Computed values

Q: What does r2SCAN give for barium lanthanum zirconium oxide (Ba4LaZr3O12) (space group Im-3m, cubic)?
A: The shear modulus is 73.9 GPa, the Young's modulus is 186 GPa, the Poisson ratio is 0.26, the density is 6.00 g/cm³, the hydrostatic bulk modulus is 130 GPa and the universal anisotropy index is 0.21.

Q: What does r2SCAN give for Ti5SbP2 (space group I4/mcm)?
A: The shear modulus is 98.5 GPa, the Young's modulus is 241 GPa, the Poisson ratio is 0.22, the density is 5.56 g/cm³, the hydrostatic bulk modulus is 145 GPa and the universal anisotropy index is 0.05.

Task: estimate the r2SCAN+rVV10 result for barium manganese scandium selenide (Ba2MnScSe5) (space group Cmc2_1, orthorhombic).
Answer: shear modulus 18.8 GPa, Young's modulus 49.2 GPa, Poisson ratio 0.31, density 5.11 g/cm³, hydrostatic bulk modulus 41.4 GPa and universal anisotropy index 1.1

Q: What does r2SCAN give for Lu3ScO6 (space group R-3)?
A: The shear modulus is 75.3 GPa, the Young's modulus is 196 GPa, the Poisson ratio is 0.30, the density is 8.27 g/cm³, the hydrostatic bulk modulus is 167 GPa and the universal anisotropy index is 0.22.

Task: estimate the r2SCAN result for Rb2SnSi3O9 (space group P63/m).
Answer: shear modulus 49.9 GPa, Young's modulus 124 GPa, Poisson ratio 0.24, density 4.02 g/cm³, hydrostatic bulk modulus 79.0 GPa and universal anisotropy index 0.11

Q: What does r2SCAN give for zirconium tantalum nitride (ZrTa3N6) (space group P2_1/m, monoclinic)?
A: The shear modulus is 150 GPa, the Young's modulus is 386 GPa, the Poisson ratio is 0.28, the density is 10.9 g/cm³, the hydrostatic bulk modulus is 295 GPa and the universal anisotropy index is 0.21.

Task: estimate the r2SCAN result for Ca2RhIrGa (space group Imm2).
Answer: shear modulus 39.2 GPa, Young's modulus 103 GPa, Poisson ratio 0.32, density 7.27 g/cm³, hydrostatic bulk modulus 89.5 GPa and universal anisotropy index 0.71

Task: estimate the r2SCAN result for AlGe2In2RhSc3 (space group Amm2, orthorhombic).
Answer: shear modulus 63.8 GPa, Young's modulus 158 GPa, Poisson ratio 0.24, density 6.23 g/cm³, hydrostatic bulk modulus 102 GPa and universal anisotropy index 0.16

Q: What does r2SCAN give for strontium iridium boride (Sr2Ir5B4) (space group Fmmm, orthorhombic)?
A: The shear modulus is 108 GPa, the Young's modulus is 273 GPa, the Poisson ratio is 0.26, the density is 12.3 g/cm³, the hydrostatic bulk modulus is 191 GPa and the universal anisotropy index is 0.19.

Q: What does r2SCAN give for iron silicide (FeSi3) (space group P2_1/m, monoclinic)?
A: The shear modulus is 106 GPa, the Young's modulus is 260 GPa, the Poisson ratio is 0.22, the density is 4.27 g/cm³, the hydrostatic bulk modulus is 153 GPa and the universal anisotropy index is 0.34.

Task: estimate the r2SCAN+rVV10 result for C4H5CdN2O4P (space group P21/c).
Answer: shear modulus 13.4 GPa, Young's modulus 34.5 GPa, Poisson ratio 0.29, density 2.65 g/cm³, hydrostatic bulk modulus 25.7 GPa and universal anisotropy index 0.99

Task: estimate the r2SCAN result for Y10Si3Se7 (space group C2/m).
Answer: shear modulus 51.0 GPa, Young's modulus 125 GPa, Poisson ratio 0.23, density 5.19 g/cm³, hydrostatic bulk modulus 77.1 GPa and universal anisotropy index 0.75

Task: estimate the r2SCAN+U result for rutile CrO2 (space group P42/mnm).
Answer: shear modulus 118 GPa, Young's modulus 306 GPa, Poisson ratio 0.29, density 4.90 g/cm³, hydrostatic bulk modulus 242 GPa and universal anisotropy index 2.1
Measurements on it find a density of 4.8 g/cm³ (powder) and a bulk modulus of 235 GPa (powder, high-pressure X-ray diffraction).

Q: What does r2SCAN give for Hf2N2S (space group Immm, orthorhombic)?
A: The shear modulus is 71.7 GPa, the Young's modulus is 184 GPa, the Poisson ratio is 0.29, the density is 8.36 g/cm³, the hydrostatic bulk modulus is 141 GPa and the universal anisotropy index is 1.6.

Task: estimate the r2SCAN+U result for LaMgFeSnO6 (space group Pc).
Answer: shear modulus 79.0 GPa, Young's modulus 206 GPa, Poisson ratio 0.30, density 6.08 g/cm³, hydrostatic bulk modulus 172 GPa and universal anisotropy index 0.04

Task: estimate the r2SCAN result for intermetallic YCo2Cu (space group R3m, rhombohedral).
Answer: shear modulus 41.8 GPa, Young's modulus 111 GPa, Poisson ratio 0.33, density 6.82 g/cm³, hydrostatic bulk modulus 103 GPa and universal anisotropy index 1.7

Q: What does r2SCAN give for intermetallic ScZrNi4Al2 (space group P-6m2, hexagonal)?
A: The shear modulus is 53.4 GPa, the Young's modulus is 143 GPa, the Poisson ratio is 0.33, the density is 6.12 g/cm³, the hydrostatic bulk modulus is 142 GPa and the universal anisotropy index is 0.02.

Q: What does r2SCAN give for nickel tin boride (Ni20Sn3B6) (space group Fm-3m, cubic)?
A: The shear modulus is 81.8 GPa, the Young's modulus is 219 GPa, the Poisson ratio is 0.34, the density is 8.95 g/cm³, the hydrostatic bulk modulus is 230 GPa and the universal anisotropy index is 0.03.

Q: What does r2SCAN give for intermetallic La8Co3Pt (space group P1, triclinic)?
A: The shear modulus is 12.2 GPa, the Young's modulus is 32.6 GPa, the Poisson ratio is 0.34, the density is 7.20 g/cm³, the hydrostatic bulk modulus is 32.7 GPa and the universal anisotropy index is 1.2.

Q: What does r2SCAN give for barium scandium zirconium oxide (Ba3ScZr2O9) (space group P-3m1, trigonal)?
A: The shear modulus is 85.5 GPa, the Young's modulus is 215 GPa, the Poisson ratio is 0.26, the density is 5.85 g/cm³, the hydrostatic bulk modulus is 148 GPa and the universal anisotropy index is 0.09.

Task: estimate the r2SCAN result for hafnium sulfide (Hf2S3) (space group Cc, monoclinic).
Answer: shear modulus 56.0 GPa, Young's modulus 139 GPa, Poisson ratio 0.24, density 7.55 g/cm³, hydrostatic bulk modulus 89.4 GPa and universal anisotropy index 0.10

Task: estimate the r2SCAN result for hafnium nickel silicide (HfNi9Si2) (space group P4/mmm, tetragonal).
Answer: shear modulus 102 GPa, Young's modulus 264 GPa, Poisson ratio 0.30, density 9.49 g/cm³, hydrostatic bulk modulus 223 GPa and universal anisotropy index 0.59

Q: What does r2SCAN+U give for olivine FePO4 (space group Pnma)?
A: The shear modulus is 52.9 GPa, the Young's modulus is 123 GPa, the Poisson ratio is 0.16, the density is 3.64 g/cm³, the hydrostatic bulk modulus is 60.1 GPa and the universal anisotropy index is 0.28.
As measured, it has a density of 3.672 g/cm³ (heterosite, calculated from X-ray cell). As measured, FePO4 (P3121) has a bulk modulus of 24.2 GPa (high-pressure neutron powder diffraction).

Q: What does r2SCAN+U give for BaEu2CoO5 (space group Immm)?
A: The shear modulus is 59.1 GPa, the Young's modulus is 154 GPa, the Poisson ratio is 0.30, the density is 7.46 g/cm³, the hydrostatic bulk modulus is 131 GPa and the universal anisotropy index is 1.1.